Crystal, Space group, System, Method, Remark, Calculated band gap [eV], measured
Fe2PtNi, C2/m, -, DFT-PBE, -, 0.00, -
Cs3Bi2, C2/c, -0.5% uniaxial strain along [100], DFT-PBEsol, -, 0.00, -
Hf5SiN8, R-3m, -, GLLB-SC, -, 2.63, -
ordered Ga0.5Al0.5Sb, Cm, "+2% biaxial strain in the (001) plane, other dimensions held", DFT-PBE, -, 0.00, -
Ga2AlAs3, I-4m2, -, HSE06@PBE, -, 1.62, -
SnSiC2, P63mc, -, GW (G0W0 from PBE), -, 1.70, -
NbTi, Pm-3m, -, SCAN, -, 0.00, -
CaZrNi6B, P4mm, on the lattice of CaZrPt6B, DFT-PBEsol, -, 0.00, -
TiGeO4, Cmmm, -1.6% biaxial strain in the (001) plane, DFT-PBEsol, -, 1.15, -
MnRuCo2Pt2Ni2, P4/mmm, -1.2% biaxial strain in the (001) plane, DFT-r2SCAN, -, 0.00, -
Janus SnSSe, -, -, DFT-HSE06, -, 1.36, "SnSSe (alloy, P-3m1): band gap = 1.59 eV (nanostructure, diffuse reflectance)"
CdZnSc4O8, F-43m, +4.5% shear strain between [110] and [001], DFT-HSE06, -, 4.63, -
Tl4PbTe3, I4/mcm, "+2.25% biaxial strain in the (001) plane, other dimensions held", PBE0, -, 1.29, "unstrained Tl4PbTe3 (tetragonal, I4/mcm): band gap = 0.19 eV (single crystal, ellipsometry / UV-vis diffuse reflectance)"
ordered Mg0.5Zn0.5O, R-3m, -, DFT-PBE, -, 2.40, "Mg0.5Zn0.5O (alloy, P63mc): band gap = 4.5 eV (film)"
AlGaPAs, Pm, -, HSE06@PBE, -, 2.02, -
ScFeTe3, Pm-3m, -, DFT (LDA), -, 0.00, -
ZrBeSi, P6_3/mmc, -1% biaxial strain in the (11-20) plane, DFT-PBEsol, -, 0.00, -
LiNbO2, P63/mmc, "+1% biaxial strain in the (0001) plane, other dimensions held", GW (G0W0 from PBE), -, 2.31, -
sodium aluminium hydride, I4_1/a, -, DFT-HSE06, -, 5.75, -
WNb3S7Se, P3m1, "+1% biaxial strain in the (0001) plane, other dimensions held", PBE+D3(BJ), -, 0.00, -
AlB3N4, Imm2, -, HSE03, -, 3.55, -
PtZrSSe3, -, "sheet, -1.5% biaxial strain in its plane", DFT-PBE, -, 0.53, -
GeSi2O6, C2, +1% biaxial strain in the (010) plane, DFT-PBE, -, 4.37, -
Ti2SiGe, Pmmm, -0.8% uniaxial strain along [100], DFT-PBEsol, -, 0.00, -
antifluorite dilithium telluride, -, at 4 GPa, HSE06@PBE, -, 2.95, -
YSc2InN4, I4/mmm, -, r2SCAN+D3(BJ), -, 1.01, -
ScTi6V, P-6m2, -, DFT (LDA), -, 0.00, -
SrSc2HfO6, Imm2, at 16 GPa, B3LYP, -, 5.98, -
ZnC2S4, P2_1/c, "-1.5% uniaxial strain along [001], other dimensions held", r2SCAN+D3(BJ), doubtful: the gap is so narrow that the bands may be crossed or inverted, 0.08, -
ordered InP0.75As0.25, R3m, -1% biaxial strain in the (0001) plane, PBE+D3(BJ), -, 0.20, -
Sc3InYN5, R3m, -, DFT-PBEsol, -, 0.47, -
ordered Sn0.5Ge0.5O2, P-42_1m, -, DFT-PBE, -, 0.66, -